{"compound": "Cd5ZnS3Se3", "space_group": "#156", "system": "neutral interstitial lithium atom, vs. pure elements, 48 atoms/cell", "method": "PET-OMAD-S (machine-learned potential)", "energy of formation [eV]": -1.1}
{"compound": "AgCuS", "space_group": "#63", "system": "(010)-oriented surface, 6.7 Å thick layer", "method": "DFT-PBEsol", "surface formation energy [J/m^2]": 0.4}
{"compound": "CaF2-type CoSi2", "system": "(111)-oriented surface, 15.5 Å thick layer", "method": "LDA (VWN)", "calculated energy band gap [eV]": 0.0}
{"compound": "BaSr", "space_group": "Pm-3m", "method": "DFT-PBE", "polycrystalline transverse sound velocity [km s⁻¹]": 1.313, "Debye temperature from elastic constants [K]": 111.8}
{"compound": "Si2GeN4", "space_group": "P21/m", "system": "(010) surface, 5.9 Å film", "method": "DFT-PBE", "calculated energy band gap [eV]": 1.7}
{"compound": "Ti2CrN3", "space_group": "#71", "system": "(010)-oriented surface, 8.3 Å thick layer", "method": "DFT (r2SCAN)", "surface formation energy [J/m^2]": 1.3}
{"compound": "B4 MgSe", "system": "(11-20)-oriented surface, 4.2 Å thick layer", "method": "PBEsol+D3", "remark": "doubtful: it includes the strain energy of another functional's geometry", "surface formation energy [J/m^2]": 0.6}
{"compound": "Nb3CP2", "space_group": "R32", "system": "neutral C-on-P antisite, 24-atom cell", "method": "DFT-PBE", "D(E) averaged from about 0.4 eV below to about 0.4 eV above E_F [states/eV per atom]": 0.633}
{"compound": "Zr3NbC4", "space_group": "R-3m", "method": "DFT-PBEsol", "D(E) averaged from about 0.4 eV below to about 0.4 eV above E_F [states/eV per atom]": 0.245}
{"compound": "LiZnPS4", "space_group": "#82", "system": "(100)-oriented surface, 11.4 Å thick layer", "method": "DFT-PBEsol", "ionization potential [eV]": 6.3}
{"compound": "Ga3AlN4", "space_group": "#12", "system": "(010)-oriented surface, 4.5 Å thick layer", "method": "PET-OMat-S (machine-learned potential)", "surface formation energy [J/m^2]": 2.2}
{"compound": "L10 NiFe", "space_group": "#123", "system": "substitutional chromium on the iron site, 12.5% Cr substitution", "method": "DFT-PBE", "remark": "doubtful", "D(E) averaged from about 0.4 eV below to about 0.4 eV above E_F [states/eV per atom]": 0.790, "spin polarization near the Fermi level [%]": -38.73, "total spin moment m_s of the cell [Bohr magnetons]": 19.79, "maximum atom-resolved spin moment [Bohr magnetons]": 2.657}
{"compound": "VZn3", "space_group": "#221", "system": "substitutional aluminum on the zinc site, 1 out of 24", "method": "DFT (r2SCAN)", "a-axis lattice constant [Å]": 3.782, "average bond length at the dopant site (12 nearest neighbors) [Å]": 2.680, "relative change in mean atomic volume [%]": 0.141}
{"compound": "half-Heusler ScAuSn", "space_group": "#216", "system": "(110)-oriented surface, 6.9 Å thick layer", "method": "DFT (r2SCAN)", "work function φ [eV]": 4.4}
{"compound": "KHg2", "space_group": "Imma", "method": "DFT-PBE", "volume [Å^3/atom]": 34, "experimental value": "volume 30.55 Å³/atom (diffraction)"}
{"compound": "In4GaBi5", "space_group": "I-4m2", "system": "(100) surface, 9.6 Å film", "method": "DFT-PBE", "electron affinity (EA) [eV]": 4.0}